{"compound": "Br2CdHgI2", "space_group": "No. 115", "system": "+3% biaxial strain in the (001) plane", "method": "PBE+D3(BJ)", "average volume per atom [A^3/atom]": 37.0}
{"compound": "Re4Se3Te5", "space_group": "No. 156", "method": "rev-vdW-DF2", "average volume per atom [A^3/atom]": 23.8}
{"compound": "AlGa3O8Zn2", "space_group": "No. 166", "system": "+1.5% biaxial strain in the (0001) plane", "method": "PBE0@PBE", "calculated bandgap energy [eV]": 5.20}
{"compound": "As3CsPb4", "space_group": "No. 123", "method": "r2SCAN", "average volume per atom [A^3/atom]": 35.7}
{"compound": "AsPd5Tl", "space_group": "No. 123", "system": "-1% uniaxial strain along [100]", "method": "PBEsol", "average DOS within approximately ±0.2 eV of the Fermi level [states/eV per atom]": 0.149, "strain energy [meV/atom]": 0.574, "σ (uniaxial, tension positive) [GPa]": -1.065}
{"compound": "Fe3Co2Ni", "space_group": "P4/mmm", "system": "+1.8% shear strain between [100] and [001]", "method": "r2SCAN", "total magnetic moment per atom [μB per atom]": 2.23}
{"compound": "CuAu-ordered AlAs2Ga", "space_group": "No. 115", "method": "r2SCAN", "calculated bandgap energy [eV]": 1.47}
{"compound": "GaHgSeTe", "space_group": "No. 123", "method": "PET-OMAD-S (machine-learned potential)", "minimum optical phonon frequency ω_min at the Γ point (imaginary modes negative) [cm-1]": -72.52}
{"compound": "LiZnP", "space_group": "F-43m", "method": "WC", "hole effective mass mh* harmonically averaged over directions [m_e]": 0.218}
{"compound": "HfNaTeSe", "space_group": "R3m", "system": "at 8 GPa", "method": "PBEsol", "average DOS within approximately ±0.2 eV of the Fermi level [states/eV per atom]": 0.402, "average Fermi velocity [10⁵ m/s]": 5.270}
{"compound": "AgF2H", "space_group": "No. 166", "method": "PET-MAD-S 1.6 (machine-learned potential)", "Hill shear modulus [GPa]": 3.24, "isotropic Young's modulus in the Voigt–Reuss–Hill (VRH) scheme [GPa]": 9.48, "elastic stiffness constant C11 [GPa]": 47.18, "elastic stiffness constant C12 [GPa]": 39.37, "elastic stiffness constant C13 [GPa]": 52.81, "elastic stiffness constant C33 [GPa]": 88.55}
{"compound": "AsClCuGa", "space_group": "No. 160", "method": "PBE+D3(BJ)", "formation energy per atom [eV/atom]": -0.10}
{"compound": "SSe3Sn2", "system": "two-dimensional structure", "method": "PBE", "remark": "doubtful", "valence band maximum below the vacuum level [eV]": 6.06}
{"compound": "ZnSnO3", "space_group": "R32", "method": "PBE+D3", "remark": "doubtful: it includes the strain energy of another functional's geometry", "formation energy per atom [eV/atom]": -1.68}
{"compound": "Ge2PbSi", "space_group": "No. 115", "system": "on the lattice of SnSiGe2", "method": "rVV10", "remark": "doubtful", "average DOS within approximately ±0.2 eV of the Fermi level [states/eV per atom]": 0.103}
{"compound": "AgLiNb2O6", "space_group": "No. 146", "method": "LDA", "formation energy per atom [eV/atom]": -2.43}
{"compound": "CoNiGeSi", "space_group": "P21", "system": "+3% biaxial strain in the (010) plane", "method": "PBEsol", "unit-cell parameter a [Å]": 4.647, "unit cell dimension b [Å]": 4.417, "c [Å]": 4.660, "density ρ [g cm⁻³]": 7.581, "average distance from each atom to its closest neighbor [Å]": 2.326, "minimum first-shell distance around Si [Å]": 2.303}
{"compound": "CoIr2Ni5Si8", "space_group": "No. 6", "system": "+2% uniaxial strain along [010], other dimensions held", "method": "LDA", "average DOS within approximately ±0.4 eV of the Fermi level [states/eV per atom]": 0.329}
{"compound": "Ge4Ni2O14Sr3", "space_group": "No. 5", "method": "r2SCAN", "total magnetic moment per atom [μB per atom]": 0.09}
{"compound": "BiO6ScSr2", "space_group": "No. 15", "method": "PBEsol", "average volume per atom [A^3/atom]": 13.7}
{"compound": "HfSe2", "space_group": "P42/nmc", "method": "PBE", "average volume per atom [A^3/atom]": 23.9}
{"compound": "Ga3InP4", "space_group": "No. 160", "system": "-1.5% biaxial strain in the (0001) plane", "method": "MS2", "hole effective mass mh* harmonically averaged over directions [m_e]": 0.296}
{"compound": "TaNbP2", "space_group": "P1", "method": "PET-MAD-S 1.6+D3(BJ) (machine-learned potential)", "formation energy per atom [eV/atom]": -1.11}
{"compound": "Ni8GeSi7", "space_group": "Pm", "system": "+4.5% uniaxial strain along [100]", "method": "PBE", "maximum distance from Si to its first-shell neighbors [Å]": 2.726, "mean strain normal to the load axis [%]": -1.758}
{"compound": "InAlP2", "space_group": "Ima2", "method": "PBE", "calculated bandgap energy [eV]": 1.51, "lab value": "In0.5Al0.5P (zincblende random alloy, F-43m): smallest direct gap = 2.6 eV (film, low-temperature optical absorption)"}
{"compound": "C2N3Nb5", "space_group": "No. 166", "method": "optB86b-vdW", "remark": "doubtful", "average DOS within approximately ±0.2 eV of the Fermi level [states/eV per atom]": 0.413}
{"compound": "B1 AlN", "system": "-1% biaxial strain in the (111) plane", "method": "GW (G0W0@PBE)", "calculated direct band gap [eV]": 7.409, "lab value": "AlN (F-43m): smallest direct gap = 5.93 eV (film, spectroscopic ellipsometry)"}
{"compound": "Ta2NbCN2", "space_group": "Imm2", "method": "revTPSS", "remark": "doubtful: it includes the strain energy of another functional's geometry", "energy relative to the ordered Amm2 structure [meV/atom]": 2.437}
{"compound": "Ir2CoAl", "space_group": "P3m1", "method": "PET-OMat-S (machine-learned potential)", "remark": "without LO-TO splitting", "top zone-centre optical mode [cm-1]": 369}
{"compound": "LaLiO6Sn2", "space_group": "No. 121", "method": "SevenNet-l3i5 (machine-learned potential)", "minimum optical phonon frequency ω_min at the Γ point (imaginary modes negative) [cm-1]": -203.3}
{"compound": "MoN2Ti", "space_group": "No. 164", "system": "+1% uniaxial strain along [1-100]", "method": "PBE", "calculated bandgap energy [eV]": 0.00}
{"compound": "BiS3Sb", "space_group": "No. 8", "method": "HSE06@PBE", "calculated direct band gap [eV]": 1.188}